First-principles data

Calculations on orthorhombic CsMg<sub>3</sub>ZnPAs<sub>2</sub> [Pmm2, no. 25] (-0.5% (010) biaxial strain) with DFT-PBEsol yield a reciprocal of the direction-averaged inverse hole effective mass of 0.383 m0, a median energy of optical transitions of 3.808 eV, a strain energy of 0.339 meV atom⁻¹ and an average in-plane stress (tensile positive) of -0.389 GPa.
With DFT-PBEsol, we obtain for rhombohedral UCdO<sub>4</sub> [R-3m, no. 166] (+3% (0001) biaxial strain) (remark: doubtful) an effective mass of electrons of 3.98 m0.
With r²SCAN+D3(BJ), we obtain for trigonal Ga<sub>5</sub>Al<sub>3</sub>Te<sub>3</sub>Se<sub>5</sub> [P3m1, no. 156] (at 0.5 GPa) a reciprocal of the direction-averaged inverse hole effective mass of 0.306 m0.
With DFT-r2SCAN, we obtain for monoclinic In<sub>2</sub>O<sub>3</sub> (diindium trioxide) [C2/m, no. 12] a mass density of 7.486 g cm⁻³, an average nearest-neighbor distance of 2.139 Å, a lattice parameter along the a axis of 13.70 Å, a b of 3.310 Å, a unit-cell parameter c of 8.315 Å and a lattice angle β of the conventional cell of 101.5 °. As measured, In2O3 (bcc, Ia-3) has a density of 7.18 g/cm³.
Calculations on orthorhombic CaAu<sub>2</sub>SiSe<sub>4</sub> [I222, no. 23] with optB88-vdW yield an effective mass of electrons of 0.27 m0.
With rMS-RPBEl, we obtain for orthorhombic CoPd [Pmma, no. 51] a DOS within ~0.2 eV of E<sub>F</sub> of 0.712 states/eV per atom, an average electron speed at the Fermi level of 3.686 10⁵ m/s, a DOS spin polarization near E<sub>F</sub> of -62.33 % and a maximum spin magnetic moment on a single atom of 2.069 μ_B. Experimentally, CoPd (alloy, Fm-3m) has an ordered moment of 2 μB (for Co, neutron diffuse scattering).
With r²SCAN+rVV10, we obtain for PtSi2O4 [P21/c] a photon energy at which the absorption coefficient reaches 10 μm⁻¹ of 2.866 eV, an optical reflectivity at a wavelength of 589 nm of 18.80 %, a refractive index at a wavelength of 589 nm of 2.521, an extinction coefficient at 589 nm of 0.144, a refractive index at a wavelength of 193 nm of 2.154 and an extinction coefficient at 193 nm of 1.366.
Calculations on orthorhombic Ag<sub>2</sub>ZnSnS<sub>2</sub>Te<sub>2</sub> [Aem2, no. 39] with DFT-r2SCAN yield a DOS within ~0.4 eV of E<sub>F</sub> of 0.289 states/eV per atom.